DFT results

## SeTe2 (#1), biaxially strained by -0.5% in the (001) plane
HSE06+D3 results
longest Se–neighbour distance in the first coordination sphere: 2.595 Å
out-of-plane strain normal to (001): -0.085 %

## La2SbO2 (#139)
SevenNet-l3i5 (machine-learned potential) results
atomic volume: 23.2 Å3/atom

## AlPd6Y (#123)
PBEsol results
DOS near EF (about ±0.2 eV): 0.720 states/eV per atom
Voigt–Reuss–Hill shear modulus: 55.35 GPa
VRH Young's modulus: 149.3 GPa
elastic stiffness constant C11: 204.0 GPa
elastic stiffness constant C12: 138.2 GPa
elastic stiffness constant C13: 146.2 GPa

## NiCu3La6 (#38), uniaxial [010] strain of +0.5%
HSE12s+SOC results
atomic volume: 27.7 Å3/atom

## CdLi2SiSe4 (#82)
HSE06 results
formation enthalpy: -0.95 eV/atom

## ordered Ba2Si0.5Ge0.5S2Se2 (#6)
PET-OMat-S (machine-learned potential) results
formation enthalpy: -1.49 eV/atom

## ordered Hg0.5Cd0.5Te (#26)
LDA results
atomic volume: 33.5 Å3/atom

## Pt3Co (#12)
r²SCAN results
shortest Pt–X distance (X in the first shell): 2.687 Å
longest Pt–neighbour distance in the first coordination sphere: 2.774 Å

## In5Al3As4Sb4 (R3m)
r²SCAN results
unit cell dimension a: 4.373 Å
lattice constant c: 85.74 Å
mass density: 5.059 g/cc
mean nearest-neighbour (NN) spacing: 2.617 Å

## ZnMg3Cd2Te6 (#1)
r²SCAN results
remark: without LO-TO splitting
maximum zone-center phonon frequency (no LO-TO splitting): 262 1/cm

## vacancy-ordered double perovskite SnRb2Cl6, uniaxial [001] strain of -2%
LDA results
computed lowest direct band-gap energy E_dir: 2.210 eV
measured: unstrained SnRb2Cl6 (Fm-3m): optical gap 4.42 eV (powder, diffuse reflectance)

## GaLiS2 (#122)
MACE-MPA-0 (machine-learned potential) results
Voigt–Reuss–Hill shear modulus: 23.68 GPa
VRH Young's modulus: 60.61 GPa
elastic stiffness constant C11: 68.07 GPa
elastic stiffness constant C12: 28.36 GPa
elastic stiffness constant C13: 39.30 GPa
elastic stiffness constant C33: 63.44 GPa

## SnLu4C2P (#187)
PBEsol results
elastic stiffness constant C33: 202.0 GPa
elastic stiffness constant C44: 66.77 GPa
νH: 0.223
speed of sound (longitudinal, polycrystalline): 4.332 km/s
shear sound speed (polycrystalline): 2.585 km/s
Debye temperature from elastic constants: 321.1 K

## Ta4AlW5 (P4/mmm)
r²SCAN results
mass density: 16.78 g/cc
mean nearest-neighbour (NN) spacing: 2.768 Å
unit cell dimension a: 3.277 Å
lattice constant c: 15.39 Å
average distance from the Al site to its 8 nearest neighbors: 2.686 Å

## BaS2 (#71)
PBE0-1/3 results
computed lowest direct band-gap energy E_dir: 3.879 eV

## A15 PtV3 (#223), uniaxial [110] strain of +0.75%
HSE06 results
atomic volume: 13.6 Å3/atom
measured: unstrained PtV3 (Pm-3n): volume 13.95 Å³/atom (diffraction)